Computed values

With r2SCAN, we obtain for Na3Tl4Bi3 (Cmmm) a formation energy per atom of -0.22 eV per atom. With HSE06, we obtain for TiVO4 (Imm2) a bandgap calculated with the HSE06 hybrid functional of 1.20 eV. Calculations on elpasolite K2NaNiF6 with r2SCAN yield a computed minimum direct band gap of 0.83 eV. Calculations on Li3Ni4MnO8 (P1) with r2SCAN yield a formation energy per atom of -1.66 eV per atom. With PBE, we obtain for LiSrGe2 (Pnma) a net spin moment of 0.00 Bohr magnetons per atom. Calculations on CrPS (P2_13) with PBE yield a maximum local magnetic moment of 2.67 μ_B, a saturation magnetization of 0.72 T and an energy advantage of parallel spin alignment over the best alternative arrangement of 79 meV per magnetic atom. With r2SCAN, we obtain for Y2Au (Pnma) a net spin moment of 0.00 Bohr magnetons per atom. With r2SCAN+rVV10, we obtain for LiCuS (P6_3/mmc) a formation energy per atom of -0.79 eV per atom. With HSE06, we obtain for NaBr2 (R-3m) a computed bandgap of 2.89 eV. With r2SCAN, we obtain for U3Ir4Ge4 (P-4m2) a net spin moment of 0.19 Bohr magnetons per atom. With r2SCAN, we obtain for MnBe5 (P-3m1) a formation energy per atom of -0.08 eV per atom. Calculations on Cs2Pt(CN)6 (Fm-3m) with r2SCAN+rVV10 yield a net spin moment of 0.00 Bohr magnetons per atom. With HSE06, we obtain for KFeS2 (C2/c) a computed bandgap of 2.43 eV. In experiments on it, the band gap is 0.35 eV. Calculations on Cs2RbYF6 (P2_1/c) with r2SCAN yield a calculated density of 4.12 g/cm3 and a cohesive energy of the solid of 4.73 eV per atom. With r2SCAN, we obtain for SrMgIn3 (I-4m2) a net spin moment of 0.00 Bohr magnetons per atom. With PBE, we obtain for Ca(ClO4)2 (Fddd) (compare: mixture) a DFT-PBE atomic volume of 13.28 A^3/atom and an energy of formation calculated with the PBE functional of -0.503 eV per atom. Measurements on Ca(ClO4)2 (Pbca) find a formation enthalpy of -176.09 kcal/mol (298 K). Measurements on Ca(ClO4)2 (Pbca) find a volume of 13.46 Å³/atom (295 K, diffraction).